orthorhombic Ag6ZnSn (space group Pmm2, #25), neutral Ag_Sn center, 32-atom host supercell, chemical potentials taken from the elemental phases | PET-MAD-S 1.6 (machine-learned potential) | defect formation enthalpy ΔHf 0.01 eV
Cd6Te5Se (space group P31m) | SCAN (remark: doubtful: it includes the strain energy of another functional's geometry) | ΔEf -0.50 eV/atom
fluorite-type CoSi2, neutral N_i center, Si-rich limit, 24-atom supercell | GGA-PBE (remark: doubtful: it includes the strain energy of another functional's geometry) | defect formation enthalpy ΔHf 2.17 eV
monoclinic Mg2GeSiN4 (space group Pc, #7) | MACE-MPA-0 (machine-learned potential) | volume per atom 11.5 Å³ per atom
Cr3S4-type Co3Se4 | PET-OMat-S (machine-learned potential) | volume per atom 16.1 Å³ per atom [measured: volume 16.40 Å³/atom (diffraction)]
Li2CdSnS4 (space group Pmn21), Cl substituting for S (site 2 of 3), 1 in 16 | SevenNet-l3i5+D3(BJ) (machine-learned potential) | energy of substitution -0.45 eV
tetragonal Ni3Al5 (space group P4/mmm, #123), Au_Ni center (site 2 of 3), 8.33% Au substitution | GGA-PBEsol | cell parameter a 3.825 angstrom | lattice parameter c 7.117 angstrom | ⟨d⟩ from the doped site to its 12 NNs 2.785 angstrom | relative change in volume per atom 2.277 %
orthorhombic Co3Ni2Cu3Al8 (space group Pmm2, #25) | SCAN | calculated band-gap energy 0.00 eV
monoclinic BaSb2 (010) (space group C2/m, #12), film 7.7 angstroms in thickness | GGA-PBE | workfunction 3.28 eV
tetragonal Hf2GeSiO8 (space group I-4m2, #119), neutral V_Hf center (site 2 of 2), 48-atom host supercell, chemical potentials taken from the elemental phases | r²SCAN (remark: doubtful: it includes the strain energy of another functional's geometry) | defect formation enthalpy ΔHf 19.89 eV
L21 VCo2Sn | GGA-PBEsol | mean density of states in a window of roughly ±0.2 eV centred on EF 1.000 states/eV per atom | mean Fermi velocity ⟨vF⟩ 1.612 10⁵ m/s | near-EF spin polarization 70.29 % | largest on-site spin moment 1.039 Bohr magnetons
InGa2N3 (space group P63mc), Ti substituting for In, 1 in 6 | MACE-MPA-0 (machine-learned potential) | energy of substitution -3.22 eV
monoclinic Ga3Al2As4Sb (space group Cm, #8), Si_Ga center (site 3 of 3), on 1 of 9 sublattice sites | r²SCAN (remark: doubtful: it includes the strain energy of another functional's geometry) | energy of substitution 1.53 eV
1T-TiSe2 (space group P-3m1, #164), nanosheet, number of layers: 1 | LDA (remark: doubtful: it includes the strain energy of another functional's geometry) | ΔEf -1.07 eV/atom
orthorhombic Fe3Co2NiSn6 (space group Cmmm, #65) | MACE-MPA-0 (machine-learned potential) | ΔEf -0.08 eV/atom
Pd3PtTe4 (space group P-3m1) | SevenNet-0 (machine-learned potential) (remark: without LO-TO splitting) | highest-frequency Γ mode without LO–TO splitting 110 cm-1